When Ba2ZrTiO6 (P4/mmm) (+3% shear strain between [001] and [110]) is calculated with MACE-MPA-0 (machine-learned potential), the energy relative to the unstrained cell is 3.638 meV/atom and the shear stress is 2.744 GPa.

We ran r2SCAN on ordered Rb$_{0.5}$Li$_{0.5}$TaO$_{3}$ (#155) and found that its mean electron mass is 0.49 electron masses.

When BaAl$_{2}$ZrO$_{6}$ (#123) is calculated with SevenNet-l3i5 (machine-learned potential) (remark: without LO-TO splitting), the top optical phonon is 902 cm⁻¹.

We ran PBE on rock-salt titanium carbide and found that its volume is 10.2 Å³ per atom. As measured, it has a volume of 10.13 Å³/atom (diffraction).

We ran r2SCAN on Ni$_{2}$CoPtAl$_{4}$ (#123) and found that its density of states within about 0.2 eV of the Fermi level is 0.441 states/eV per atom.

When orthorhombic platinum silicide (#62) is calculated with revPBE, the density of states within about 0.2 eV of the Fermi level is 0.245 states/eV per atom.

We ran r²SCAN+D3(BJ) on AlB$_{3}$N$_{4}$ (#44) and found that its volume is 9.9 Å³ per atom.

When ordered AlAs$_{0.5}$Sb$_{0.5}$ (#216) (-0.5% biaxial strain parallel to (001)) is calculated with PBEsol, the mean electron mass is 0.10 electron masses.

We ran HSE06 on PbCdS$_{2}$ (#166) (at the lattice parameters of PbCdSe$_{2}$) and found that its calculated band gap is 1.62 eV.

We ran PBEsol on MgCu$_{4}$Sn (#216) and found that its calculated band gap is 0.00 eV.

We ran PBE+D3 on GaAl$_{2}$BN$_{4}$ (#8) and found that its calculated band gap is 2.97 eV.

We ran LDA on SnMoSe$_{4}$ (#10) and found that its density of states within about 0.2 eV of the Fermi level is 0.553 states/eV per atom.

We ran PW91 on zinc-blende gallium antimonide and found that its bulk modulus is 46 GPa. In the lab, GaSb (F-43m) shows a bulk modulus of 56.35 GPa (298 K, ultrasonic wave velocities).

When GaP (gallium phosphide) (#186) (at 10 gigapascals) is calculated with r²SCAN+D4, the lowest optical phonon at the zone centre (negative if imaginary) is 69.08 cm⁻¹ and the mean electronic relative permittivity is 8.919. Measurements on GaP (F-43m) at ambient pressure find an electronic permittivity of 9.11 (300 K).

We ran PBEsol on a 2D slab of AsGaSe$_{2}$Te (in-plane ε$_{xx}$ = ε$_{yy}$ = +3%) and found that its mean distance to the nearest neighbour is 2.630 Å, its height between the outermost atoms is 6.200 Å, its shortest distance from Ga to its first shell of neighbours is 2.610 Å and its longest distance from Ga to its first shell of neighbours is 2.793 Å.

We ran r2SCAN on CuGaO<sub>4</sub>Si (Cc) ((001) biaxial strain, ε = -1%) and found that its mean electron mass is 1.05 electron masses.